When tetragonal Al3IrNiRu in P4mm, tetragonal is calculated with PET-OMAD-S (machine-learned potential), the B0 is 194 GPa. We ran PBEsol on tetragonal AlCuPt2 in I-4m2, tetragonal and found that its B0 is 214 GPa. When ZrTi3N2 in Amm2 is calculated with r²SCAN, the B0 is 205 GPa. We ran PET-OMat-S (machine-learned potential) on cubic AgAuIn in F-43m, cubic and found that its B0 is 62 GPa. When tetragonal Al5MoTaTi in P4/mmm, tetragonal is calculated with PET-OMAD-S (machine-learned potential), the B0 is 127 GPa. We ran PBEsol on SnGeO4 in I41md and found that its B0 is 200 GPa. We ran PBE on tetragonal AlBN2 in P-4m2, tetragonal and found that its B0 is 258 GPa. When NiAs-type ScTe in P6_3/mmc, hexagonal is calculated with SevenNet-0 (machine-learned potential), the B0 is 64 GPa. We ran PBEsol on FeAsS in P21/c and found that its B0 is 165 GPa. As measured, it has a bulk modulus of 123 GPa (powder, synchrotron X-ray diffraction in a diamond anvil cell to 28.2 GPa). When rhombohedral TiW4 in R-3m, rhombohedral is calculated with EAM (force field), the B0 is 239 GPa. When matlockite-type BaClF in P4/nmm, tetragonal (1.5 GPa) is calculated with PBEsol, the B0 is 55 GPa. Experiment gives BaClF (P4/nmm) at ambient pressure a bulk modulus of 44 GPa (single crystal, 298 K, ultrasonic pulse echo and Brillouin scattering). We ran PBEsol on cubic CdSc2Zn in Fm-3m, cubic and found that its B0 is 80 GPa. We ran PET-OMAD-S (machine-learned potential) on B20 AlPt (7.5 GPa) and found that its B0 is 221 GPa. When A-type Y2O3 in P-3m1 is calculated with PET-OMAD-S (machine-learned potential), the B0 is 147 GPa. Measurements on Y2O3 (Ia-3) find a bulk modulus of 146 GPa (powder, equation of state). We ran PBEsol on NbP in I41md (at 6 GPa) and found that its B0 is 228 GPa. Experimentally, NbP (I41md) at ambient pressure has a bulk modulus of 207 GPa (synchrotron XRD in a diamond anvil cell). We ran PBEsol on cubic AsB (12 GPa) and found that its B0 is 188 GPa. Experimentally, AsB (zinc blende, F-43m) at ambient pressure has a bulk modulus of 148 GPa.